Calculated properties

Q: What does r2SCAN give for UCs₂O₂Cl₄ [C2/m] (+1.5% isotropic strain within the (001) plane)?
A: The a is 12.19 Å, the b lattice parameter is 7.829 Å, the c is 5.800 Å, the mass density is 4.141 g/cm3, the ⟨d_NN⟩ is 2.521 Å and the shortest bond length from U to its first coordination sphere is 1.780 Å.
As measured, UCs2O2Cl4 (C2/m) has a = 11.829, b = 7.648, c = 5.781 Å (single crystal, 100 K, single-crystal X-ray diffraction, on the paper's own axes).